First-principles data

Calculations on AlBAs2 [P-4m2, no. 115] (+1% (001) biaxial strain) with r²SCAN yield a calculated smallest direct gap of 0.989 eV.

Calculations on GaAl2AsP2 [P3m1, no. 156] with GGA-PBEsol yield a calculated smallest direct gap of 1.512 eV.

When LiCl (NaCl structure, Fm-3m) at ambient pressure is measured, the band gap is 9.4 eV. With GW (G₀W₀@PBE), we obtain for B1 lithium chloride (2 GPa) a calculated smallest direct gap of 9.464 eV.

Experiment gives unstrained AlSb (F-43m) a smallest direct gap of 2.2 eV. Calculations on AlSb (aluminium antimonide) (+0.5% (001) biaxial strain) with PBE0 yield a calculated smallest direct gap of 2.976 eV.

With GW (G₀W₀@PBEsol), we obtain for InAlPAs [P3m1] a calculated smallest direct gap of 1.900 eV.

With PBE0@PBE, we obtain for NaNbS2 [P63/mmc, no. 194] (lattice fixed to that of NaNbSe2) a calculated smallest direct gap of 2.163 eV.

Calculations on Rb2AgBiCl6 (rubidium silver bismuth chloride) [Fm-3m, no. 225] with r²SCAN yield a calculated smallest direct gap of 3.167 eV.

Experiment gives BAs (F-43m) a smallest direct gap of 4.12 eV (zinc blende, 300 K, spectroscopic ellipsometry). With GGA-PBEsol, we obtain for cubic BAs [F-43m] a calculated smallest direct gap of 3.262 eV.

In the lab, unstrained CdTe (F-43m) shows a band gap of 1.45 eV (bulk). Calculations on zinc-blende CdTe [F-43m] (+0.5% biaxial strain in the (001) plane) with HSE06@PBE yield a calculated smallest direct gap of 1.391 eV.

With GGA-PBEsol, we obtain for pyrite ferrous disulfide [Pa-3, no. 205] a calculated smallest direct gap of 0.360 eV.

Calculations on ordered Sc0.5In0.5N [P4/mmm, no. 123] (-3% (001) biaxial strain) with HSE yield a calculated smallest direct gap of 2.179 eV.

Experimentally, AgGaO2 (β, cristobalite structure, Pna21) has a band gap of 2.18 eV. Calculations on 2H-silver gallate [P63/mmc, no. 194] with r²SCAN0 yield a calculated smallest direct gap of 4.622 eV.

With HSE, we obtain for TiMoN2 [Imm2, no. 44] (-2.4% (001) biaxial strain) (remark: doubtful: the step to a band edge, which was taken from another method's bands, may not hold here) a calculated smallest direct gap of 0.485 eV.

Calculations on antifluorite dilithium selenide [Fm-3m, no. 225] (1.5 GPa) with HSE06@PBE yield a calculated smallest direct gap of 4.630 eV.

In experiments on unstrained SrSe (NaCl type, Fm-3m), the smallest direct gap is 4.47 eV (single crystal, 2 K, direct gap at X point). With HSE, we obtain for rock-salt strontium monoselenide (-3.6% equibiaxial strain in (001), other strain components zero) a calculated smallest direct gap of 3.448 eV.

In the lab, SrS (Fm-3m) shows a smallest direct gap of 4.83 eV (NaCl structure, 2 K, at X). With GW (G₀W₀@PBEsol), we obtain for rock-salt strontium monosulfide [Fm-3m, no. 225] a calculated smallest direct gap of 4.372 eV.

Measurements on Cu2O (Pn-3m) find a band gap of 2.17 eV (300 K, direct). With GGA-PBEsol, we obtain for Cu2O [Pn-3m] a calculated smallest direct gap of 0.550 eV.

In experiments on BeSe (F-43m), the smallest direct gap is 5.5 eV (zincblende, direct gap at zone centre). With HSE, we obtain for zinc-blende BeSe [F-43m] a calculated smallest direct gap of 5.490 eV.

With GGA-PBE, we obtain for InGaAlP3 [P3m1, no. 156] (+2.4% uniaxial strain parallel to [0001]) a calculated smallest direct gap of 1.082 eV.

When Li3Sb (Fm-3m) is measured, the smallest direct gap is 3.1 eV (film, optical). Calculations on β-trilithium antimonide (-1% uniaxial strain parallel to [111]) with GGA-PBEsol yield a calculated smallest direct gap of 2.402 eV.

Calculations on SrMg2N2 [P-3m1, no. 164] (+1.6% equibiaxial strain in (0001), other strain components zero) with HSE06+D3(BJ) yield a calculated smallest direct gap of 2.765 eV.

With PBE0@PBE, we obtain for GaBAs2 [R3m, no. 160] a calculated smallest direct gap of 1.747 eV.

With r²SCAN, we obtain for elpasolite Cs2NaSbCl6 a calculated smallest direct gap of 3.566 eV.

Calculations on delafossite CuAlO2 [R-3m] (+1% biaxial strain in the (0001) plane, other dimensions held) with PBEsol+D3 yield a calculated smallest direct gap of 2.627 eV.